First-principles data

Calculations on a neutral Rb vacancy in RbCaF3 (Pm-3m) (40-atom cell) with r²SCAN (remark: doubtful: the cell's symmetry or starting geometry may have kept it from a lower structure) yield a mean radial displacement of the defect's first coordination shell (positive outward) of 0.182 Å and a max. displacement of host atoms of 0.182 Å.
With r²SCAN, we obtain for a rhombohedral Cd4S3Te(11-20) slab (R-3m, no. 166) (9.7 Å thick film) a γ_surf of 0.6 J m-2.
With r²SCAN, we obtain for the neutral point defect Co_{i} in tetragonal V2CoNiSi2 (P-4m2, no. 115) (relative to the pure elements, supercell of 24 atoms) (remark: doubtful: it includes the strain energy of another functional's geometry) a defect formation enthalpy ΔHf of 0.0 eV.
With GGA-PBEsol, we obtain for the (010) surface of Hf2Ta3C5 (Immm) (6.8 Å film) a work function of 3.5 eV.
With vdW-DF, we obtain for a cubic LuReNiAl(110) slab (F-43m, no. 216) (6.7 Å thick film) a N(E) within ~0.2 eV of EF of 0.955 states/eV per atom.
Calculations on a (11-20) film of MoC (about 7 Å thick, with P for the outermost C) with GGA-PBEsol yield an average nearest-neighbor distance of 2.205 Å, a distance between the outermost atomic planes of 6.568 Å and a nearest-neighbour separation between a substitutional atom and the host film of 2.440 Å.
Calculations on an α-quartz beryllium fluoride(0001) slab (10.6 Å thick film) with LDA (remark: doubtful: it includes the strain energy of another functional's geometry) yield a γ_surf of 1.4 J m-2.
With GGA-PBE, we obtain for trigonal Cd2Zn2S3Te (P3m1, no. 156) a bulk modulus of 52 GPa.
Calculations on rhombohedral InAlSe3 (R3c, no. 161) with GGA-PBE yield a formation energy from the elements of -0.6 eV per atom.
Calculations on a cubic ReSTe(001) slab (F-43m, no. 216) (10.0 Å thick film) with GGA-PBEsol yield a γ_surf of 0.7 J m-2.
With GGA-PBEsol, we obtain for orthorhombic Pb3BaHF7 (Amm2, no. 38) an atomic volume of 18 Å^3/atom.
With GGA-PBEsol, we obtain for cubic barium zirconate an atomic volume of 15 Å^3/atom. Experiment gives it a volume of 14.73 Å³/atom (diffraction).
Calculations on a monoclinic SrVN2(010) slab (P21/c, no. 14) (7.3 Å thick film) with SevenNet-l3i5 (machine-learned potential) yield a γ_surf of 0.9 J m-2.
With GGA-PBEsol, we obtain for an α-cristobalite germanium dioxide(001) slab (P41212, no. 92) (9.0 Å thick film) a calculated E_gap of 2.0 eV. Experimentally, bulk GeO2 (rutile, P42/mnm) has a band gap of 4.6 eV (single crystal, spectroscopic ellipsometry).
Calculations on orthorhombic RuIrNiSi6 (Imm2, no. 44) with GGA-PBEsol yield a calculated E_gap of 0.0 eV.
With GGA-PBE, we obtain for a (001)-oriented surface of monoclinic MgGeO3 (magnesium metagermanate) (C2/m, no. 12) (22.9 Å thick film) an average nearest-neighbor distance of 1.815 Å, a geometric slab thickness excluding atomic radii of 21.82 Å and a minimum distance between any two atoms of 1.717 Å.
Calculations on monoclinic Sn2Ge4Te3Se3 (Cm, no. 8) with HSE03 yield a calculated E_gap of 0.4 eV.
Calculations on a neutral Ag vacancy in AgCuGa2Se4 (I-4) (32-atom cell, from the pure elements) with MACE-MPA-0+D3(BJ) (machine-learned potential) yield a defect formation enthalpy ΔHf of 0.2 eV.
With GGA-PBEsol, we obtain for a (010)-oriented surface of monoclinic IrTe2 (iridium ditelluride) (C2/m, no. 12) (8.0 Å thick film) a N(E) within ~0.2 eV of EF of 0.477 states/eV per atom.
With RPBE+D3, we obtain for the point defect C_{N} (next to 1 Ge and 2 Si) in hexagonal Ge3Si3N8 (P-6, no. 174) (dopant: C, 12.5%) a total spin moment ms of the cell of 1 Bohr magnetons and a maximum site-projected spin moment of 0.234 Bohr magnetons.
Calculations on an orthorhombic InSc2N3(010) slab (Immm, no. 71) (9.1 Å thick film) with GLLB-SC yield a calculated E_gap of 2.9 eV.
Calculations on the (10-10) surface of Pt2Al3 (P-3m1) (7.3 Å film) with GGA-PBEsol yield a N(E) within ~0.2 eV of EF of 0.265 states/eV per atom.
With PET-MAD-S 1.6 (machine-learned potential), we obtain for Pb substituting for Zr (site 1 of 2) in Zr3TiN4 (P4/mmm) (under +0.75% of biaxial strain in the (001) plane, 1 in 12) a substitution energy of 6.5 eV.
With PBE+D3(BJ), we obtain for the point defect P_{Sb} (next to 1 Al and 3 Ga) in trigonal GaAl2Sb3 (P3m1, no. 156) (substitution level 1/12) a substitution energy of -0.3 eV.